ZrCo2P2 [P-3m1]
functional: r²SCAN+rVV10
density of states within about 0.2 eV of the Fermi level: 0.806 states/eV per atom

AgYSrSSe2 [Cmcm, #63]
functional: PET-MAD-S 1.6+D3(BJ) (machine-learned potential)
bulk modulus: 54 GPa

SnAu4Sc [F-43m, #216]
functional: r2SCAN meta-GGA
density: 13.26 g/cm³
mean distance to the nearest neighbour: 2.916 Å
lattice constant a: 7.812 Å
mean distance from Au to its 6 nearest neighbours: 2.762 Å

In3PTe2 [I4/mmm, #139]
functional: DFT (PBEsol)
lattice constant a: 4.161 Å
lattice constant c: 18.06 Å
density: 6.697 g/cm³
mean distance to the nearest neighbour: 2.807 Å

barium selenate (BaSeO4) [I41/amd, #141]
functional: vdW-DF-cx
remark: doubtful: it includes the strain energy of another functional's geometry
formation energy: -1.76 eV per atom
measured: BaSeO4 (Pnma): formation enthalpy = -1150 kJ/mol

ordered MgBiS2I0.5Br0.5 [Cm, #8]
functional: DFT (PBEsol)
volume: 24.1 Å³ per atom

V6PtNi [Pm-3]
functional: r2SCAN meta-GGA
remark: doubtful
resistivity at 300 K: 134.4 μΩ cm

B2PAs [P-4m2], at 8 GPa
functional: r2SCAN meta-GGA
volume: 12.1 Å³ per atom

Mg2SrTeO6 [R-3, #148], at 10 GPa
functional: DD-RSH-CAM
theoretical band gap: 7.61 eV

TlSbTeO6 [P312], +2% biaxial strain in the (0001) plane
functional: LMBJ
theoretical band gap: 2.30 eV

InAu4La [F-43m, #216]
functional: r2SCAN meta-GGA
highest zone-centre vibration of the computed cell: 186.3 cm⁻¹

Al3NiCoRu [P4mm, #99], +1% biaxial strain in the (001) plane
functional: r2SCAN meta-GGA
strain normal to the (001) plane: -0.690 %